DFT results

| compound | space group | system | observed | method | result |
|---|---|---|---|---|---|
| HfNiSi4Ti2 | Pm, monoclinic | (100) in-plane biaxial strain of -0.75% | - | DFT-r2SCAN | volume 15.0 A^3/atom |
| In3LuMgTl3 | P-4m2, tetragonal | - | - | PET-OMat-S (machine-learned potential) | second-order elastic constant C44 7.25 GPa |
| CoRu7 | Im-3m, cubic | - | - | MACE-MPA-0 (machine-learned potential) | volume 14.0 A^3/atom |
| IrPt3Si4 | Pm, monoclinic | - | - | DFT-PBEsol | near-Fermi-level density of states (DOS, window half-width ≈ 0.2 eV) 0.239 states/eV per atom |
| HfMoN2 | P4/mmm, tetragonal | - | - | DFT-r2SCAN | near-Fermi-level density of states (DOS, window half-width ≈ 0.2 eV) 0.624 states/eV per atom; average band velocity magnitude at E_F 5.136 10⁵ m/s |
| TaVN2 | P-6 | -0.75% uniaxial strain along [1-100] | - | PET-OMAD-S (machine-learned potential) | E_strain 0.623 meV per atom; axial stress under uniaxial loading (tensile positive) -2.704 GPa |
| ordered In0.5Al1.5O3 | R-3, rhombohedral | constrained to the InGa3O6 lattice | - | DFT-PBEsol | calculated minimum direct band gap 3.091 eV |
| CaLaO6Ru2 | Fm-3m, cubic | - | - | DFT-r2SCAN | formation energy per atom -2.10 eV/atom |
| CGeSi2 | P-4m2, tetragonal | +2% biaxial strain in (001), no Poisson relaxation | - | DFT-r2SCAN | near-Fermi-level density of states (DOS, window half-width ≈ 0.2 eV) 0.076 states/eV per atom; E_strain 10.15 meV per atom; mean in-plane stress σ_∥ (positive = tensile) 5.315 GPa |
| GaAl2Sb2As | Imm2 | - | - | MACE-MPA-0 (machine-learned potential) | Hill-averaged shear modulus G_H 26.96 GPa; VRH-averaged elastic modulus E 69.36 GPa |
| B1 TeY | - | - | volume = 28.30 Å³/atom (diffraction) | LAK | volume 30.5 A^3/atom |
| K2NiF4-type Ba2O4Ru | I4/mmm, tetragonal | uniaxially strained by -1% along [100] | - | DFT-PBE | calculated band gap 0.00 eV |